DFT results

| Crystal | Symmetry | System | Theory | V/N [Å^3/atom] | measured |
|---|---|---|---|---|---|
| tetragonal zircon BiVO4 | I41/amd | - | DFT (PBEsol) | 14.2 | volume = 14.63 Å³/atom (diffraction) |
| Co2CuPtNi2Si6 | Pm, No. 6 | 1/1 superlattice | DFT (PBEsol) | 13.1 | - |
| Cu4SnGeS2Te4 | Pmn21, No. 31 | 2/2 superlattice | PET-OMat-S (machine-learned potential) | 25.3 | - |
| Mg4La6GaSn | Cmmm | 2 + 2 superlattice | SevenNet-l3i5 (machine-learned potential) | 30.5 | - |